{"formula": "tetragonal Hg4MgSTe4", "sg": "I-4m2, No. 119", "case": "(001) in-plane biaxial strain of -1.5%", "xc": "N12", "remark": "without LO-TO splitting", "highest phonon wavenumber at q = 0 (without LO–TO splitting) [cm-1]": 260}
{"formula": "orthorhombic ZnCoLu", "sg": "Imma, No. 74", "xc": "hybrid DFT (HSE06)", "remark": "without LO-TO splitting", "highest phonon wavenumber at q = 0 (without LO–TO splitting) [cm-1]": 274}
{"formula": "trigonal Zr2VS3Se3", "sg": "P3m1, No. 156", "xc": "r2SCAN+rVV10", "remark": "without LO-TO splitting", "highest phonon wavenumber at q = 0 (without LO–TO splitting) [cm-1]": 341}
{"formula": "tetragonal Zr2CO", "sg": "P4mm, No. 99", "xc": "DFT (PBEsol)", "remark": "without LO-TO splitting", "highest phonon wavenumber at q = 0 (without LO–TO splitting) [cm-1]": 568}
{"formula": "MgAl2O4 spinel", "sg": "Fd-3m", "case": "-1% biaxial strain in the (110) plane", "measured": "unstrained MgAl2O4 (cubic spinel, Fd-3m): highest zone-centre phonon = 768 cm⁻¹ (single crystal, confocal Raman)", "xc": "DFT (r2SCAN)", "remark": "without LO-TO splitting", "highest phonon wavenumber at q = 0 (without LO–TO splitting) [cm-1]": 788}
{"formula": "monoclinic ZrHfY2N2O4", "sg": "C2, No. 5", "xc": "DFT (r2SCAN)", "remark": "without LO-TO splitting", "highest phonon wavenumber at q = 0 (without LO–TO splitting) [cm-1]": 841}
{"formula": "orthorhombic CoIrRuNb", "sg": "Pmmm, No. 47", "case": "external pressure of 1.5 GPa", "xc": "DFT (r2SCAN)", "remark": "without LO-TO splitting", "highest phonon wavenumber at q = 0 (without LO–TO splitting) [cm-1]": 210}
{"formula": "tetragonal HgCd2S2Te", "sg": "I-4m2, No. 119", "xc": "SevenNet-l3i5 (machine-learned potential)", "remark": "without LO-TO splitting", "highest phonon wavenumber at q = 0 (without LO–TO splitting) [cm-1]": 244}
{"formula": "pyrite-type SiN2", "case": "+2% axial strain in the [111] direction", "xc": "DFT (r2SCAN)", "remark": "without LO-TO splitting", "highest phonon wavenumber at q = 0 (without LO–TO splitting) [cm-1]": 1008}
{"formula": "rhombohedral WK3O3F3", "sg": "R3, No. 146", "xc": "CHGNet 0.3.0 (machine-learned potential)", "remark": "without LO-TO splitting", "highest phonon wavenumber at q = 0 (without LO–TO splitting) [cm-1]": 859}
{"formula": "rhombohedral Ga3InPAs3", "sg": "R3m, No. 160", "case": "+3% axial strain in the [1-100] direction", "xc": "DFT (r2SCAN)", "remark": "without LO-TO splitting", "highest phonon wavenumber at q = 0 (without LO–TO splitting) [cm-1]": 332}
{"formula": "CaGeSi", "sg": "Imma", "xc": "PET-OMAD-S (machine-learned potential)", "remark": "without LO-TO splitting", "highest phonon wavenumber at q = 0 (without LO–TO splitting) [cm-1]": 213}
{"formula": "monoclinic WTaSe3S", "sg": "Pm, No. 6", "case": "(001) in-plane biaxial strain of +0.75%", "xc": "rVV10", "remark": "without LO-TO splitting", "highest phonon wavenumber at q = 0 (without LO–TO splitting) [cm-1]": 340}
{"formula": "CoSi", "sg": "Immm", "case": "on the lattice of RuSi", "measured": "unstrained CoSi (P213): highest zone-centre phonon = 420 cm⁻¹ (single crystal, infrared reflectivity)", "xc": "MACE-MPA-0 (machine-learned potential)", "remark": "without LO-TO splitting", "highest phonon wavenumber at q = 0 (without LO–TO splitting) [cm-1]": 302}
{"formula": "trigonal LaLi2S3", "sg": "P-3m1, No. 164", "xc": "DFT (PBEsol)", "remark": "without LO-TO splitting", "highest phonon wavenumber at q = 0 (without LO–TO splitting) [cm-1]": 269}
{"formula": "trigonal Ga3InTe3S", "sg": "P3m1, No. 156", "case": "external pressure of 2 GPa", "xc": "rVV10", "remark": "without LO-TO splitting", "highest phonon wavenumber at q = 0 (without LO–TO splitting) [cm-1]": 281}
{"formula": "cubic Cr2Hf", "sg": "Fd-3m, No. 227", "xc": "hybrid DFT (HSE06)", "remark": "without LO-TO splitting", "highest phonon wavenumber at q = 0 (without LO–TO splitting) [cm-1]": 333}
{"formula": "Pb2In2O5", "sg": "P4/mmm", "xc": "MACE-MPA-0 (machine-learned potential)", "remark": "without LO-TO splitting", "highest phonon wavenumber at q = 0 (without LO–TO splitting) [cm-1]": 652}
{"formula": "FeB-type TiSi", "sg": "Pnma, No. 62", "xc": "DFT (LDA)", "remark": "without LO-TO splitting", "highest phonon wavenumber at q = 0 (without LO–TO splitting) [cm-1]": 468}
{"formula": "orthorhombic Au2Pd3Ti", "sg": "Cmmm, No. 65", "xc": "HSE12", "remark": "without LO-TO splitting", "highest phonon wavenumber at q = 0 (without LO–TO splitting) [cm-1]": 221}
{"formula": "orthorhombic Mo3TaTi2", "sg": "Cmmm, No. 65", "case": "+2% axial strain in the [100] direction", "xc": "DFT (PBEsol)", "remark": "without LO-TO splitting", "highest phonon wavenumber at q = 0 (without LO–TO splitting) [cm-1]": 260}
{"formula": "orthorhombic Rb2TeS2", "sg": "Cmc21, No. 36", "case": "ε_biax = +3% in the (001) plane, all other strains zero", "xc": "DFT (PBEsol)", "remark": "without LO-TO splitting", "highest phonon wavenumber at q = 0 (without LO–TO splitting) [cm-1]": 316}
{"formula": "tetragonal Rh3Hf2Y", "sg": "P4/mmm, No. 123", "xc": "DFT (r2SCAN)", "remark": "without LO-TO splitting", "highest phonon wavenumber at q = 0 (without LO–TO splitting) [cm-1]": 175}
{"formula": "tetragonal Zn4GeSe5", "sg": "I4, No. 79", "xc": "hybrid DFT (HSE06)", "remark": "without LO-TO splitting", "highest phonon wavenumber at q = 0 (without LO–TO splitting) [cm-1]": 197}